Calculations on Nb5TaN6 (space group P3m1, no. 156) with MACE-MPA-0 (machine-learned potential) yield a wavenumber of the lowest-lying optical phonon at the Brillouin zone centre (negative if imaginary) of 42.38 1/cm.
Calculations on Nb2P5 (space group Pnma, no. 62) ((001) in-plane biaxial strain of +1%) with DFT (PBE) yield a mean density of states in a window of roughly ±0.4 eV centred on E_F of 0.362 states/eV per atom, a strain energy per atom of 2.924 meV/atom and a half-trace of the in-plane stress tensor (compression negative) of 2.984 GPa.
With DFT (PBE), we obtain for Sn5MgO6 (space group Cm, no. 8) (remark: doubtful: it includes the strain energy of another functional's geometry) a formation energy from the elements of -1.30 eV/atom.
With PET-OMAD-S (machine-learned potential), we obtain for Sn3Si5 (space group Pm, no. 6) a formation energy from the elements of 0.11 eV/atom.
With HSE06 hybrid DFT, we obtain for a sheet of HfZrTiSe6 (-0.75% biaxial strain in its plane) (remark: doubtful: the step to a band edge, which was taken from another method's bands, may not hold here) a calculated E_gap of 0.61 eV.
When Sn (Fd-3m) is measured, the volume is 34.19 Å³/atom (diffraction). With DFT (PBEsol), we obtain for α-Sn (space group Fd-3m) a cell volume per atom of 34.8 Å^3/atom.
Calculations on Sc2PbB2O7 (space group R32, no. 155) with mBJ yield a calculated direct band gap of 5.809 eV.
Experiment gives AlSb (F-43m) a highest zone-centre phonon of 319 cm⁻¹ (infrared reststrahlen reflectivity). With r2SCAN meta-GGA, we obtain for zincblende AlSb (remark: without LO-TO splitting) a highest optical phonon frequency at Γ of 315 1/cm.
Experimentally, HfSSe (P-3m1) has a = 3.694 Å (CdI2 type). With PBE+D3(BJ), we obtain for HfSSe (space group P-3m1, no. 164) a calculated density of 7.011 g cm⁻³, an average distance from each atom to its closest neighbor of 2.601 Å, a length of lattice vector a of 3.655 Å, a c of 11.85 Å and an average Hf-site bond length (6 nearest neighbors) of 2.601 Å.
Calculations on FeRbS2O8 (space group P-3m1, no. 164) with PBE+U yield a magnetization M of 0.00 μB per atom.
With DFT-LDA, we obtain for Pb2SeTe (space group P4mm, no. 99) (uniaxial [001] strain of +0.5%) a strain energy per atom of 0.197 meV/atom and a longitudinal stress in uniaxial tension (+) or compression (−) of 0.413 GPa.
Calculations on FeSc2Hf (space group P4/mmm, no. 123) with PET-OMat-S (machine-learned potential) (remark: without LO-TO splitting) yield a highest optical phonon frequency at Γ of 274 1/cm.
Calculations on α-Al2O3 (space group R-3c) (-1.2% biaxial strain in the (0001) plane) with DFT (PBEsol) (remark: doubtful) yield a hole effective mass (harmonic mean over directions) of 1.263 mₑ.
Calculations on NbTaAl2Sr4O12 (space group I4/mmm, no. 139) with MACE-MPA-0 (machine-learned potential) (remark: without LO-TO splitting) yield a highest optical phonon frequency at Γ of 938 1/cm.
Calculations on Ir3TiO8 (space group P2/m, no. 10) (uniaxial [001] strain of +3%) with r2SCAN meta-GGA yield a mean density of states in a window of roughly ±0.4 eV centred on E_F of 0.395 states/eV per atom.
With PET-OMat-S (machine-learned potential), we obtain for Cu3VO4 (space group I-42m) (at 6 GPa) a cell volume per atom of 11.4 Å^3/atom.